Simulation summary

Within r2SCAN, Mn2TaHf in P4/mmm, #123 is found to have a density of states within about 0.2 eV of the Fermi level of 0.588 states/eV per atom, a mean Fermi velocity of 4.634 10⁵ m/s, a spin polarisation near the Fermi level of -50.81 % and a largest spin moment on one atom of 0.477 μB. Vac_{Fe}^{0} in Fe3VTa2 in P6_3/mmc, #194 (36-atom simulation cell) was studied in PBEsol (remark: doubtful), where its density of states within about 0.4 eV of the Fermi level equals 1.257 states/eV per atom, its spin polarisation near the Fermi level equals -4.33 %, its net spin moment of the cell equals 6.529 μB and its largest spin moment on one atom equals 1.206 μB. CuFeCl3Br in P1 was studied in TASK, where its largest spin moment on one atom equals 3.942 μB. Y substituting for Ru in RuSn2 in I4/mcm (1 in 8) was studied in HSE06, where its density of states within about 0.4 eV of the Fermi level equals 0.404 states/eV per atom. A (100)-oriented slab of Sn2InPdBa (≈10-Å-thick layer with the outermost In substituted by Al, indices in the ordered crystal's lattice basis) was studied in r2SCAN, where its density of states within about 0.2 eV of the Fermi level equals 0.556 states/eV per atom. Pb3STeSe in C2, #5 was studied in WC, where its calculated band gap equals 0.24 eV. Ga4Zn3Ca2Si in P-4m2, #115 was studied in r2SCAN, where its lattice constant a equals 4.110 Å and its lattice constant c equals 11.00 Å. the ZnAg2Ca3 (101) surface in P4/mmm, #123 (13.8-Å-thick slab) was studied in r²SCAN+SOC (remark: doubtful: it includes the strain energy of another functional's geometry), where its surface energy equals 0.82 J/m2. Bi_{Ge} in stannite ZnCu2GeS4 in I-42m, #121 (1/4 substitution) was studied in r2SCAN, where its lattice constant a equals 5.335 Å, its lattice constant c equals 10.76 Å, its mean distance from the doped site to its 4 nearest neighbours equals 2.607 Å and its change in volume per atom equals 3.345 %. P_{Se} (site 4 of 4) in ReW3Se8 in Imm2, #44 (1/16 substitution) was studied in r²SCAN+rVV10, where its lattice constant a equals 3.300 Å, its lattice constant b equals 26.14 Å, its lattice constant c equals 5.690 Å, its mean distance from the doped site to its 3 nearest neighbours equals 2.421 Å and its change in volume per atom equals -0.717 %. Within r²SCAN+SOC, Cu_{Al}^{0} (14-fold site) in Al3CuRh4 in Pmmm, #47 (32-atom simulation cell) is found to have a density of states within about 0.4 eV of the Fermi level of 0.453 states/eV per atom. the HgMgS2 (110) surface in Pmc2_1, #26 (10.6-Å-thick slab) was studied in PBEsol+D3(BJ), where its electron affinity equals 4.41 eV. Within PBEsol, As substituting for N (5-fold site) in Mg3BN3 in P63/mmc (1 in 24) is found to have a substitution energy of 3.09 eV. Within PBEsol, Pb substituting for Sn (next to 4 Ag, 1 Au, 2 Cu and 3 Sn) in AuAg4CuSn4 in Pm (12.5% Pb) is found to have a lattice constant a of 5.904 Å, a lattice constant b of 4.620 Å, a lattice constant c of 7.698 Å, a mean distance from the doped site to its 10 nearest neighbours of 2.992 Å and a change in volume per atom of 0.972 %. Sn4TiS5Se5 in Cm, #8 was studied in r²SCAN+D3(BJ), where its calculated band gap equals 0.47 eV. Cu_{Al} in NiAs-type AlAs (5.56% Cu substitution) was studied in TASK, where its density of states within about 0.4 eV of the Fermi level equals 0.188 states/eV per atom. Zn_{Cu} in BiCuBa2O6 in I4/mmm, #139 (1/4 substitution) was studied in r2SCAN, where its calculated gap between filled and empty levels equals 0.000 eV. Within rev-vdW-DF2, the AlGa4PSb4 (100) surface in Imm2, #44 (4.2-Å-thick slab) is found to have an electron affinity of 4.30 eV. Within r2SCAN, Sn_{Ge}^{0} (site 7 of 9) in Sn5Ge9Si2 in Cm, #8 (48-atom simulation cell) is found to have a density of states within about 0.4 eV of the Fermi level of 0.075 states/eV per atom. Ga6N2PAs3 in P1 was studied in BEEF-vdW, where its density of states within about 0.4 eV of the Fermi level equals 0.067 states/eV per atom. Within HSE06+D3, La2SeF2Cl2 in R-3m, #166 is found to have a volume of 22.9 Å³/atom. Sn2Pd4Ca3 in C2/m, #12 was studied in PBEsol (remark: without LO-TO splitting), where its top optical phonon equals 217 cm-1. the ZnCd2S3 (10-10) surface in P6_3mc, #186 (3.5-Å-thick slab) was studied in HSE06, where its ionization energy equals 6.32 eV. Sn2TiO4 in P42/mbc was studied in r²SCAN+rVV10, where its energy of formation equals -2.26 eV/atom. the Ag2MgBa3 (110) surface in P4/mmm, #123 (5.7-Å-thick slab) was studied in PBEsol, where its surface energy equals 0.40 J/m2. As measured, ZnCu2GeS2Se2 (alloy, I-4) has a band gap of 1.69 eV (film, external quantum efficiency edge). Ar_{i}^{0} in ZnCu2GeS2Se2 in Fmm2, #42 (40-atom simulation cell) was studied in DD-RSH-CAM, where its calculated widest gap near the Fermi level equals 1.608 eV and its calculated gap between filled and empty levels equals 1.608 eV. Within r²SCAN+D4, the K2HF (10-10) surface in R-3m, #166 (6.7-Å-thick slab) is found to have an electron affinity of 1.00 eV. Al_{Pt}^{0} in Al4Ni3Pt in I4/mmm, #139 (pure-element reservoirs, 32-atom supercell) was studied in SG4 (remark: doubtful: it includes the strain energy of another functional's geometry), where its defect formation energy equals 2.35 eV. Within HSE06, the Ga2CuPdBa (110) surface in P4/nmm, #129 (10.9-Å-thick slab) is found to have a density of states within about 0.2 eV of the Fermi level of 0.412 states/eV per atom. Within PBEsol, Sn2Si3Ge2C in Pm, #6 is found to have an energy of formation of 0.31 eV/atom. Within mBEEF, Cd substituting for In (site 1 of 2) in PtPd12In3 in P4/mmm (1 in 6) is found to have a substitution energy of 0.93 eV. Cd_{Ru} in WC-type RuB (1/18 substitution) was studied in r2SCAN, where its density of states within about 0.4 eV of the Fermi level equals 0.345 states/eV per atom.